First-principles data

BaCo4P8Sr (P4/mmm), +3% biaxial strain in the (001) plane by DFT-LDA -> volume per atom 17 Å³ per atom
AgAlS2 (R-3m) by GGA-PBEsol -> volume per atom 19 Å³ per atom; vs expt.: AgAlS2 (P3m1): volume = 18.14 Å³/atom (diffraction)
C18Br6 (Fdd2), at 3 GPa by DFT-LDA -> volume per atom 16 Å³ per atom; vs expt.: C18Br6 (Fdd2) at ambient pressure: volume = 19.28 Å³/atom (150 K, diffraction)
ScRhSnAl4 (P4/mmm), +0.5% biaxial strain in the (100) plane by SOGGA -> volume per atom 18 Å³ per atom
TiNbZn4 (F-43m), -4.5% biaxial strain in the (001) plane by r2SCAN meta-GGA -> volume per atom 14 Å³ per atom
FeSbSe (P2_1/c), -2.4% biaxial strain in the (001) plane by r2SCAN meta-GGA -> volume per atom 17 Å³ per atom
Pb4Cd2Se5Te (P-3m1) by vdW-DF3-opt2 -> volume per atom 28 Å³ per atom
Co4CuPt5 (P4/mmm), +3% biaxial strain in the (001) plane by EAM (force field) -> volume per atom 13 Å³ per atom